We ran r²SCAN+rVV10 on Ti-site Sn (Sn_Ti) (site 2 of 2) in Ti3LiS6 in P-3m1 (1 in 9) (remark: doubtful) and found that its electronic DOS in a window of about ±0.4 eV centered on the Fermi energy is 0.338 states/eV per atom.
We ran r²SCAN+D3(BJ) on neutral interstitial S (S_i) in Sb6SSe2Te6 in Cm (30-atom cell) and found that its maximum host-atom displacement is 1.213 Å.
When Ta6Fe7 in R-3m is calculated with PBEsol, the E_f is -0.2 eV per atom.
We ran PBE0@PBE on a two-dimensional crystal of ordered GaTe0.5Se0.5 in Cm (1 layer) (remark: doubtful) and found that its E_vac − E_CBM is 3.1 eV.
We ran AM05 on a neutral vacant Ru site (Va_Ru) in AlRu in P4/mmm (under -2.4% of biaxial strain in the (001) plane, 32-atom cell) and found that its electronic DOS in a window of about ±0.4 eV centered on the Fermi energy is 0.706 states/eV per atom.
We ran PBE on Si-site Ga (Ga_Si) (next to 4 Co) in NiCo2Si6 in P-3m1 (1 in 24) (remark: doubtful) and found that its substitution energy is 0.7 eV.
When Ge-site In (In_Ge) in Ge2SiN4 in I-42d (1 in 8) is calculated with r2SCAN, the cell spin magnetic moment is 0.999 μB and the maximum spin magnetic moment on a single atom is 0.146 μB.
We ran PET-OMat-S (machine-learned potential) on Ru2IrWO8 in P2/m and found that its volume is 11 Å³ per atom.
When Si in C2/m is calculated with PBEsol, the volume is 21 Å³ per atom. Measurements on Si (Fd-3m) find a volume of 20.02 Å³/atom (diffraction).
When MoSSe in P-3m1 is calculated with HSE06@PBE, the calculated minimum vertical band gap is 2.209 eV.
When neutral Mo on the Nb site (Mo_Nb) in MoWNb in P3m1 (27-atom cell, from the pure elements) is calculated with MACE-MPA-0 (machine-learned potential), the formation energy E_f is 0.0 eV.
We ran r2SCAN on Al-site Zn (Zn_Al) in ordered NiGa0.5Al0.5 in Fm-3m (1 in 8) and found that its electronic DOS in a window of about ±0.4 eV centered on the Fermi energy is 0.450 states/eV per atom.
When a neutral vacant S site (Va_S) in ordered W0.5Mo0.5SSe in P-6m2 (24-atom cell, from the pure elements) is calculated with MACE-MPA-0+D3(BJ) (machine-learned potential), the formation energy E_f is 3.6 eV.
We ran PBEsol on W-site Mn (Mn_W) (site 2 of 2) in Mo2W2NbC5 in P3m1 (1 in 8) and found that its substitution energy is 0.9 eV.
We ran PBEsol on Bi substituting for Mg (next to 4 S) in Cd2Mg2S3Se in Pmm2 (25% Bi) (remark: doubtful) and found that its cell spin magnetic moment is 0.357 μB and its maximum spin magnetic moment on a single atom is 0.083 μB.
When Te-site Se (Se_Te) in a sheet of CuTe (1 in 16) is calculated with r²SCAN+D4 (remark: doubtful), the vacuum work function is 4.8 eV.
We ran PBE on Mo in Im-3m and found that its electronic DOS in a window of about ±0.4 eV centered on the Fermi energy is 0.655 states/eV per atom.
When VScS2Se2 in P3m1 is calculated with rev-vdW-DF2, the electronic DOS in a window of about ±0.4 eV centered on the Fermi energy is 0.491 states/eV per atom, the near-EF spin polarization is -9.66 % and the maximum spin magnetic moment on a single atom is 0.844 μB.
We ran PBEsol on the (11-20) surface of MgCdSTe in P3m1 (6.5 Å film) and found that its surface formation energy is 0.3 J/m².
When ordered In0.6Al0.2Ga0.2N in Cm is calculated with vdW-DF-C09, the E_f is -0.6 eV per atom.
When a (11-20)-oriented surface of δ1-MoN (12.8 Å film) is calculated with r2SCAN, the vacuum work function is 4.3 eV. Experiment gives MoN (phase not stated) a work function of 5.33 eV (capacitor top electrode material).
When the (110) surface of TiTaRu2 in P4/mmm (6.6 Å film) is calculated with PBE, the average nearest-neighbor distance is 2.655 Å, the height difference between the highest and lowest nuclei in the film is 4.486 Å and the minimum nearest-neighbour distance is 2.602 Å.
When RuCoSi4 in Pmmn is calculated with PBE, the calculated electronic band gap is 0.0 eV.
We ran PBE+D3(BJ) on a two-dimensional crystal of α-TiBr3 (2 layers) and found that its cleavage energy is 0.3 J/m².